## Al3As2Sb in #156, under biaxial strain of -1.5% in the (11-20) plane
DFT (PBE) results
remark: without LO-TO splitting
highest optical phonon frequency at Γ: 369 1/cm

## CuPt-ordered InGaAs2 in R3m
TPSS results
mean atomic volume: 26.3 Å³/atom

## Ti2NbVS8 in #47, sheared by +3% between the [010] and [100] axes
DFT (LDA) results
net spin moment: 0.00 μ_B/atom

## SnPtS3Se in #156, under biaxial strain of +0.8% in the (0001) plane
PBE+D3(BJ) results
unit-cell edge length a: 3.674 Å
length of lattice vector c: 10.92 Å
density ρ: 6.361 g/cm^3
average nearest-neighbor distance: 2.518 Å
shortest Pt–X distance (X in the first shell): 2.417 Å
maximum distance from Pt to its first-shell neighbors: 2.422 Å

## Pb2HfSnO6 in #123
MACE-MPA-0 (machine-learned potential) results
remark: without LO-TO splitting
highest optical phonon frequency at Γ: 753 1/cm

## smithsonite (ZnCO3) in R-3c, +1% biaxial strain in the (0001) plane
MACE-MPA-0 (machine-learned potential) results
mean atomic volume: 10.0 Å³/atom
observed: unstrained ZnCO3 (R-3c): volume = 9.39 Å³/atom (diffraction)

## GeO2 in #155
HSE06@PBE results
calculated smallest valence-to-conduction band gap at the same k-point: 5.007 eV
observed: GeO2 (rutile, P42/mnm): band gap = 4.68 eV

## CdCoTi2O6 in #26
PBE+U results
maximum local spin moment: 2.720 μB

## Ti2CN in R-3m, at 7.5 GPa
r²SCAN+rVV10 results
mean atomic volume: 9.5 Å³/atom

## RbBr2F in #123
DFT (PBEsol) results
ΔH_f: -1.47 eV atom⁻¹

## VW3Ge4Si4 in Imm2, at 5 GPa
DFT (PBE) results
maximum distance from W to its first-shell neighbors: 2.743 Å
(V − V_0)/V_0: -2.528 %

## PrMnCo in #46, under biaxial strain of -2.4% in the (001) plane
DFT (PBE) results
mean atomic volume: 15.6 Å³/atom

## HfZr2CN2 in #107, under biaxial strain of +0.8% in the (001) plane
PW91 results
mean atomic volume: 12.5 Å³/atom

## ZrS3 in #11, under biaxial strain of +1% in the (001) plane
r²SCAN+rVV10 results
calculated E_gap: 1.53 eV
observed: unstrained ZrS3 (P21/m): optical gap = 2.0 eV (rounded literature value)

## CaZn3O4 in #121, uniaxially strained by +1% along [100]
DFT (LDA) results
hole eff. mass (directional harmonic avg.): 1.084 mₑ
elastic strain energy: 0.191 meV atom⁻¹
uniaxial stress (+ tensile, − compressive): 0.490 GPa

## Pt7Li in #225, with the lattice vectors of Pt7Cu
DFT (PBEsol) results
density of states within about 0.2 eV of the Fermi energy: 1.167 states/eV per atom
arithmetic mean of the Voigt and Reuss shear moduli: 93.83 GPa
Young's modulus E in the Hill approximation: 250.0 GPa
single-crystal elastic constant C11: 342.2 GPa
single-crystal elastic constant C12: 201.3 GPa
single-crystal elastic constant C44: 113.7 GPa

## CsRbSnF6 in #156
DFT (PBEsol) results
ΔH_f: -2.77 eV atom⁻¹

## K2TaVO6 in #225
MACE-MPA-0 (machine-learned potential) results
mean atomic volume: 12.3 Å³/atom

## Cs2BaSnI6 in #83, under biaxial strain of +0.5% in the (001) plane
DFT (PBEsol) results
unit-cell edge length a: 8.764 Å
length of lattice vector c: 6.537 Å
density ρ: 4.244 g/cm^3
average nearest-neighbor distance: 3.320 Å
shortest I–X distance (X in the first shell): 3.119 Å
maximum distance from I to its first-shell neighbors: 3.377 Å

## C15 Laves phase BaPd2 in Fd-3m
DFT (r2SCAN) results
remark: doubtful
density of states within about 0.2 eV of the Fermi energy: 0.164 states/eV per atom

## Mg2CrSeO8 in Amm2
DFT (PBEsol) results
remark: doubtful
CBM effective mass: 2.77 mₑ

## Ti2Nb3N5 in #12, uniaxially strained by +2% along [100]
optB88-vdW results
density of states within about 0.2 eV of the Fermi energy: 0.425 states/eV per atom

## Pb3MgSnS5 in #107, under biaxial strain of +2% in the (100) plane
DFT (LDA) results
remark: doubtful: the gap is so narrow that the bands may be crossed or inverted
calculated E_gap: 0.09 eV

## cubic InP in #216, -1.5% strain along the [110] axis, no transverse cell relaxation
GFN1-xTB (tight binding) results
elastic strain energy: 2.017 meV atom⁻¹
uniaxial stress (+ tensile, − compressive): -1.641 GPa